With PBE0@PBE, we obtain for K<sub>3</sub>LiBr<sub>4</sub> (potassium lithium bromide) (Pm-3m, cubic) a calculated bandgap of 5.96 eV.
With mBJ, we obtain for rock-salt CaSe (Fm-3m) (+1% uniaxial strain along [001]) a calculated bandgap of 2.81 eV. In the lab, unstrained CaSe (Fm-3m) shows a band gap of 3.85 eV.
With DFT (PBE), we obtain for Pb<sub>4</sub>TeSe<sub>3</sub> (Pm-3m, cubic) a calculated bandgap of 0.29 eV.
With r2SCAN meta-GGA, we obtain for ilmenite-type MgSnO3 (R-3) a calculated bandgap of 3.53 eV. When MgSnO3 (phase not stated) is measured, the optical gap is 3.38 eV (film, direct allowed, spray-deposited from 1:1 Mg:Sn solution, annealed at 500 C, Tauc plot).
Calculations on intermetallic AgCuSn (F-43m, cubic) with DFT (PBEsol) yield a calculated bandgap of 0.00 eV.
Calculations on rock-salt LaP (Fm-3m) (at 6 GPa) with WC+SOC yield a calculated bandgap of 0.00 eV.
Calculations on B1 cesium bromide with DFT-LDA yield a calculated bandgap of 4.37 eV. In the lab, CsBr (CsCl type, Pm-3m) shows a band gap of 7.3 eV (mostly low-temperature values).
With WC, we obtain for half-Heusler YNiSb (biaxial ε<sub>∥</sub> = +2.4%, (001) plane) (remark: doubtful: the gap is so narrow that the bands may be crossed or inverted) a calculated bandgap of 0.14 eV.
Calculations on intermetallic AgMo (P4/nmm, tetragonal) with DFT (PBE) yield a calculated bandgap of 0.00 eV.
Calculations on zinc-blende ZnSe (at p = 1.5 GPa) with GW (G0W0@PBEsol) yield a calculated bandgap of 2.44 eV. As measured, ZnSe (F-43m) at ambient pressure has a band gap of 2.7 eV (bulk).
With DFT (PBE), we obtain for intermetallic YPt<sub>5</sub> (P6/mmm, hexagonal) a calculated bandgap of 0.00 eV.
Calculations on intermetallic NaCu<sub>2</sub> (P6/mmm, hexagonal) with LDA (VWN) yield a calculated bandgap of 0.00 eV.
Calculations on BaCu<sub>2</sub>S<sub>2</sub> (barium copper sulfide) (I4/mmm, tetragonal) (under biaxial strain of +3% in the (001) plane, other dimensions fixed) with HSEsol yield a calculated bandgap of 1.18 eV. Experiment gives unstrained BaCu2S2 (phase not stated) a band gap of 2.3 eV.
Calculations on TaRu2Ga (Fm-3m) (on the lattice of TaNi2Ga) with DFT-LDA yield a calculated bandgap of 0.00 eV.
Calculations on intermetallic IrCuGa<sub>2</sub> (P4/mmm, tetragonal) with DFT (PBE) yield a calculated bandgap of 0.00 eV.
With r2SCAN meta-GGA, we obtain for InGaN2 (R3m) (+0.5% uniaxial strain along [0001]) a calculated bandgap of 0.53 eV. Experimentally, In0.5Ga0.5N (alloy, wurtzite, P63mc) has a band gap of 1.75 eV (film, 295 K, optical absorption).